crystal & space group & case & method & remark & result & experimental value \\
\hline
FeMnNi$_3$ & Cmcm & at 7.5 GPa & r²SCAN & - & DOS near E$_F$ (about ±0.2 eV) 0.497 states/eV per atom; spin polarisation in the vicinity of the Fermi level -42.56 %; maximum spin magnetic moment on a single atom 3.662 μB & - \\
MgZn$_7$O$_8$ & Cm & (100) in-plane biaxial strain of +1.6%, no out-of-plane cell relaxation & PBEsol & - & hole effective mass m$_h$* harmonically averaged over directions 0.513 mₑ; E$_{strained}$ − E$_{unstrained}$ 5.310 meV atom⁻¹; average in-plane stress (tensile positive) 4.657 GPa & - \\
Fe$_3$N$_2$ & R$\bar{3}$c & 120° magnetic order & PBEsol & - & magnetic moment 0.0 μ_B/atom & - \\
H3CdSBr3 & P1 & - & PET-MAD-S 1.6+D3(BJ) (machine-learned potential) & - & mean atomic volume 23 A^3/atom & - \\
Cu2CdGeSe2Te2 & P1 & P1 order with 50% unlike pairs & PET-MAD-S 1.6 (machine-learned potential) & - & formation energy from the elements -0.3 eV atom⁻¹ & - \\
Ru$_2$NiSn$_3$ & Cmmm & cell parameters taken from Fe$_2$NiSn$_3$ & PBEsol+DMFT & - & largest local d moment surviving at long times in the paramagnet 0.337 μB; maximum short-time (τ = 0) d-shell moment 1.491 μB; quasiparticle mass renormalisation 1.393 & - \\
monoclinic BaBiO3 & C2/m & +3% uniaxial strain along [001], other dimensions held & r²SCAN & - & E$_{strained}$ − E$_{unstrained}$ 9.486 meV atom⁻¹; uniaxial stress (tension positive) 5.946 GPa & - \\
TaTiNbMo$_3$ & P2$_1$/m & - & PET-MAD-S 1.6 (machine-learned potential) & - & polycrystalline shear wave velocity 2.522 km/s; Debye temperature Θ$_D$ from the average sound velocity 329.2 K & - \\
Ni$_2$Au$_2$In$_5$Bi & P3m1 & - & LDA & doubtful & DOS near E$_F$ (about ±0.2 eV) 0.483 states/eV per atom & - \\
Cu5Zn4Tl & P4/mmm & - & HISS & - & calculated energy gap 0.0 eV & - \\
Sn$_6$SiC & P3m1 & - & PBEsol & - & formation energy from the elements 0.5 eV atom⁻¹ & - \\
Ag$_7$Au$_2$ & I4/mmm & - & PET-OMat-S (machine-learned potential) & - & frequency of the lowest Γ-point optical mode (negative values denote imaginary frequencies) 27.89 cm-1 & - \\
NbMoSe$_4$ & R3m & - & r2SCAN+D3(BJ) & - & mean atomic volume 21 A^3/atom & - \\
Hg4AgCuAl2 & R-3m & on the lattice of Au4AgCuAl2 & PBEsol & - & average nearest-neighbour interatomic distance 2.674 Å; average distance from the Hg site to its 14 nearest neighbors 2.909 Å & - \\
B2 RhFe & Pm-3m & - & r²SCAN & - & elastic stiffness coefficient c$_{44}$ 105.2 GPa; maximum spin magnetic moment on a single atom 3.379 μB; polycrystalline shear wave velocity 2.949 km/s; Debye temperature Θ$_D$ from the average sound velocity 414.1 K & ordered moment = 3 μB (CsCl structure, for Fe, neutron scattering) \\
MnPdPtO$_6$ & P$\bar{3}$1m & - & r2SCAN+rVV10 & not the ground state & crystal density 7.532 g/cm^3; average nearest-neighbour interatomic distance 1.978 Å; a-axis lattice constant 5.221 Å; c-axis lattice parameter 8.450 Å & - \\